DFT results

RhSn2 (Fm-3m) by r2SCAN+SOC (remark: doubtful: it includes the strain energy of another functional's geometry) -> formation energy -0.4 eV/atom
W2Mo2STe7 (P3m1), neutral Te vacancy (V_Te) (site 3 of 7), supercell size: 36 atoms, reference: pure elements by SOGGA (remark: doubtful: it includes the strain energy of another functional's geometry) -> formation energy 2.9 eV
Mg3La3PdIn2 (P-62m), (10-10) facet, t_film = 19.8 Å by MACE-MPA-0 (machine-learned potential) -> surface energy 0.8 J/m2
Mo4SSe3Te4 (P1), neutral Te vacancy (V_Te) (site 4 of 4), supercell size: 24 atoms, reference: pure elements by rev-vdW-DF2 (remark: doubtful: it includes the strain energy of another functional's geometry) -> formation energy 1.9 eV
In3NP2 (Cmc2_1), (110) facet, t_film = 7.7 Å by N12 -> calculated band gap 1.2 eV
Pb4AsI5 (C2/m), (100) surface, 9.6 Å film by HISS+SOC -> calculated band gap 1.0 eV
Be2CdZn2Se5 (R3m), neutral Se vacancy (V_Se) (next to 1 Be and 3 Zn), supercell size: 40 atoms, reference: pure elements by HSE06 (remark: doubtful: it includes the strain energy of another functional's geometry) -> formation energy 4.0 eV
Ti4TaRu3Cu2 (R3m), (11-20) facet, t_film = 4.3 Å by r²SCAN -> mean distance to the nearest neighbour 2.488 Å, distance between the film's outermost nuclei 2.304 Å, shortest distance between two atoms 2.445 Å
LaCu3Ge2 (P6_3/mmc), (10-10) facet, t_film = 7.1 Å by r²SCAN -> work function 3.5 eV
CoPtCu (P4mm), (110) surface, 7.6 Å film by r²SCAN -> net magnetic moment 0.7 μB/atom
W3RuIr2 (P4/mmm), (101) surface, 8.0 Å film by r2SCAN+SOC -> work function 4.7 eV
CaLa4Te5 (I4/mmm), neutral La-on-Ca antisite defect (La_Ca), simulation box of 50 atoms by LDA -> density of states within about 0.4 eV of the Fermi level 0.507 states/eV per atom
tin niobate (C2/c) by PET-OMAD-S (machine-learned potential) -> volume 13 Å³/atom; vs experiment: volume = 12.87 Å³/atom (diffraction)
ZrTa2C3 (I4/mmm), (001) facet, t_film = 20.3 Å by r²SCAN -> work function 3.6 eV
Ti2Ge (I4/mmm) by r²SCAN -> lattice constant a 3.677 Å, lattice constant c 14.34 Å
V5Sn (Cmmm) by MACE-MPA-0 (machine-learned potential) -> shear modulus (Hill average) 59.08 GPa, Young's modulus (Hill average) 155.6 GPa, highest zone-centre vibration of the computed cell 272.8 cm⁻¹, Poisson's ratio (Hill average) 0.317, longitudinal speed of sound in a polycrystal 5.594 km/s, transverse speed of sound in a polycrystal 2.897 km/s
Pd2Al (Pnma) by PBEsol -> lattice constant a 5.380 Å, lattice constant b 4.067 Å, lattice constant c 7.751 Å
MgSnCoF6 (P312), (11-20) facet, t_film = 10.6 Å by PBEsol -> net magnetic moment 0.3 μB/atom
ZrPd4Zn5 (P4/mmm), (110) facet, t_film = 4.3 Å by MACE-MPA-0 (machine-learned potential) -> surface energy 1.2 J/m2
CsMgZn3P3 (Pmm2) by r²SCAN -> mean electron effective mass 0.26 m_e
TiCo4Au (F-43m), Nb at the Ti position (Nb_Ti), 1 in every 4 substituted by PBEsol (remark: doubtful) -> density of states within about 0.4 eV of the Fermi level 1.244 states/eV per atom, spin polarisation near the Fermi level -60.23 %, largest spin moment on one atom 1.434 μB
SrIn2N2 (P6_3/mmc) by PBEsol -> lowest optical phonon at the zone centre (negative if imaginary) 36.56 cm⁻¹
Hf2TaMoSi2 (Pmn21), (100) surface, 5.3 Å film by r2SCAN+SOC -> density of states within about 0.2 eV of the Fermi level 0.795 states/eV per atom
MnFe3Te4 (P-43m) by N12 (remark: not the ground state; doubtful: it includes the strain energy of another functional's geometry) -> formation energy 0.1 eV/atom